Simulation summary

SnSSe in P21/m, sheet, 1 layer by HSE03 -> calculated minimum vertical band gap 1.621 eV
Lu1 O6 Sc2 Y1 in R3 by HSE06 -> calculated VBM–CBM gap 6.25 eV
WSSe in P-3m1, sheet, 1 layer by PBE+D3(BJ) -> E_f -0.64 eV/atom
Cd2 Hg1 S2 Se1 in P3m1, (11-20) surface plane, 8.5 Å film by PBEsol -> calculated minimum vertical band gap 1.162 eV
KLaTiO4 in P4/nmm, (100) surface, 3.8 Å film by PBEsol -> E_vac − E_CBM 1.69 eV
Ir1 Rh5, slab model of the (100) surface, about 13 Å thick ({111} on the underlying cubic axes), with Pt for the outermost Rh by PBE -> work function Φ 5.53 eV
FeB2 in Pnma, (100) surface, 7.2 Å film by vdW-DF-cx -> work function Φ 5.38 eV
rubidium hexafluoroantimonate in R-3, (11-20) surface plane, 15.5 Å film by LDA -> VBM depth below vacuum 9.96 eV
Pd1 S3 Se3 Ta2 in Cm by PBE+D3(BJ) -> E_f -0.83 eV/atom
C1 Si6 Sn1 in R3m, substitutional Sb impurity at the C site, 1 in 4 by PBE -> mean density of states in a window of roughly ±0.4 eV centred on EF 0.127 states/eV per atom
baddeleyite-type TaNO, (010) surface plane, 5.0 Å film by HSE06@PBE -> E_vac − E_CBM 2.30 eV
AlN, (11-20) film, about 11 Å thick, with Ga for the outermost Al by PBE -> mean NN distance 1.882 angstrom, out-of-plane distance between the outermost atoms 9.493 angstrom, first-neighbor distance from a substitutional site to the film's host atoms 1.850 angstrom
Ga1 In2 Sb3 in I-4m2, (100) surface plane, 6.9 Å film by PBE -> mean NN distance 2.791 angstrom, extent of the slab's atomic coordinates along the surface normal 5.254 angstrom, shortest interatomic distance 2.695 angstrom
gamma′-Co3Al, (111) surface plane, 4.1 Å film by RPBE (remark: doubtful: it includes the strain energy of another functional's geometry) -> E_surf 1.92 J/m2
MgZnTe2 in R3m, neutral Te-on-Zn antisite (site 2 of 2), 32-atom cell, from the pure elements by PET-OMat-S (machine-learned potential) -> formation energy E_f 2.39 eV
zinc-blende gallium(III) phosphide in F-43m by PBEsol -> average volume per atom 20.1 Å^3/atom; vs experiment: volume = 20.24 Å³/atom (diffraction)
A15 Ta3Au by PBE -> polycrystalline shear modulus in the Voigt-Reuss-Hill approximation 69.75 GPa, Young's modulus (Voigt–Reuss–Hill average) 187.8 GPa, elastic tensor component C11 392.1 GPa, elastic tensor component C12 108.4 GPa, elastic tensor component C44 41.50 GPa, Poisson's ratio νH in the Hill approximation 0.346
Ge3 S2 Se3 Te1, nanosheet by PBE+D3(BJ) -> work function Φ 5.48 eV
sanmartinite (zinc tungstate), (001) surface plane, 5.0 Å film by PBEsol -> E_vac − E_CBM 4.34 eV
Al2 As2 In1 P1 in Imm2, (100) surface plane, 6.1 Å film by rSCAN -> calculated minimum vertical band gap 0.929 eV
D022 NbPd3 in I4/mmm, (100) surface, 7.8 Å film by r2SCAN (remark: doubtful: it includes the strain energy of another functional's geometry) -> E_surf 2.21 J/m2
yttrium orthoaluminate in R-3c by PBEsol -> average volume per atom 10.0 Å^3/atom; vs experiment: YAlO3 (P63/mmc): volume = 12.34 Å³/atom (diffraction)
MgCdZnO3 in P3m1 by MACE-MPA-0 (machine-learned potential) (remark: doubtful: the cell and its end members may not have kept one structure) -> mixing energy relative to Mg2ZnO3 and Cd2ZnO3 in the P-3m1 structure 21.34 meV/atom
N3 Nb2 Ta1 in R32, (10-10) surface plane, 4.4 Å film by PBEsol -> E_surf 3.34 J/m2
Bi4 S6 Sb2 Te3, nanosheet by PBEsol -> E_f -0.24 eV/atom
InB2P3 in Imm2, (100) surface, 6.8 Å film by PBEsol -> calculated minimum vertical band gap 0.712 eV
Si2GeSn in R3m, (11-20) surface, 6.1 Å film, hydrogen-capped by PET-OMAD-S (machine-learned potential) -> surface formation energy with respect to the bulk and H2 molecules 0.166 J/m2
ScTiN2 in Pmmn, (010) surface, 4.4 Å film by PBE -> mean NN distance 2.089 angstrom, extent of the slab's atomic coordinates along the surface normal 2.194 angstrom, shortest interatomic distance 2.018 angstrom
InBi, (110) film, about 10 Å thick, with As for the outermost Bi by PBE -> mean NN distance 2.777 angstrom, out-of-plane distance between the outermost atoms 7.163 angstrom, first-neighbor distance from a substitutional site to the film's host atoms 2.681 angstrom
Cs3Sn2PbBr9 in P-3m1 by r2SCAN -> harmonic mean of the directional hole effective masses 0.098 mₑ, mixing energy relative to CsPbBr3 and CsSnBr3 in the Pm-3m structure 0.993 meV/atom
B2 Nb1 Ta1 in Amm2, (010) surface plane, 6.5 Å film by SevenNet-l3i5 (machine-learned potential) -> E_surf 3.57 J/m2
Al2 As3 Ga3 Sb2 in R3m by PET-OMat-S (machine-learned potential) -> E_f -0.25 eV/atom